First-principles data

Pb4SnTe5 (space group I4/mmm) / r2SCAN+rVV10 / atomic volume 33.8 Å^3/atom
tetragonal EuCu2Sb2 (space group P4/nmm) / r2SCAN / atomic volume 21.8 Å^3/atom
hexagonal TmCuGe (space group P63mc) / r2SCAN / atomic volume 18.0 Å^3/atom
orthorhombic EuIr4Si2 (space group Cmmm) / r2SCAN / atomic volume 16.1 Å^3/atom
trigonal NaLuF4 (space group P3) / r2SCAN / atomic volume 11.6 Å^3/atom
Ag3Co(CN)6 (space group C2/m) / r2SCAN / atomic volume 16.6 Å^3/atom
Sm7Hg6Si2 (space group P2/m) / r2SCAN / atomic volume 25.6 Å^3/atom
tetragonal LiEu2Cd (space group I4/mmm) / r2SCAN / atomic volume 30.6 Å^3/atom
tetragonal Ca2La4Bi3 (space group I4/mmm) / r2SCAN / atomic volume 33.9 Å^3/atom
tetragonal NaCo2As2 (space group I4/mmm) / r2SCAN / atomic volume 17.0 Å^3/atom
hexagonal TiBH (space group P63/mmc) / PBE / atomic volume 7.9 Å^3/atom
Ra2CaMoO6 (space group Fm-3m) / HSE06 / atomic volume 15.2 Å^3/atom
triclinic Au2V2F15 (space group P-1) / r2SCAN+U / atomic volume 15.7 Å^3/atom
monoclinic SrSc2F8 (space group C2/m) / r2SCAN / atomic volume 11.5 Å^3/atom
tetragonal BiF5 (space group I4/m) / r2SCAN+D4 / atomic volume 14.5 Å^3/atom; vs lab value: volume 15.26 Å³/atom (diffraction)
hexagonal HfAuAl (space group P-6m2), ISPIN = 1 / r2SCAN / atomic volume 18.2 Å^3/atom
cubic BaCo4TiO7 (space group F-43m) / r2SCAN+U / atomic volume 12.3 Å^3/atom
monoclinic Cu2O(PO4) (space group C2/c) / r2SCAN / atomic volume 10.6 Å^3/atom
trigonal KLu(SO4)2 (space group P-3m1) / r2SCAN / atomic volume 15.8 Å^3/atom
rhombohedral ReZn (space group R-3m) / r2SCAN / atomic volume 14.5 Å^3/atom
cubic SnSe (space group Pm-3m) / HSE06 / atomic volume 24.2 Å^3/atom; vs lab value: SnSe (Fm-3m): volume 27.27 Å³/atom (diffraction)
double perovskite Ca2NiOsO6 / PBE / atomic volume 11.5 Å^3/atom
rhombohedral MnTiO3 (space group R3c) / r2SCAN+U / atomic volume 10.8 Å^3/atom; vs lab value: MnTiO3 (R-3): volume 10.89 Å³/atom (diffraction)
lanthanum orthoferrite (LaFeO3) / r2SCAN / atomic volume 12.1 Å^3/atom; vs lab value: volume 12.11 Å³/atom (diffraction)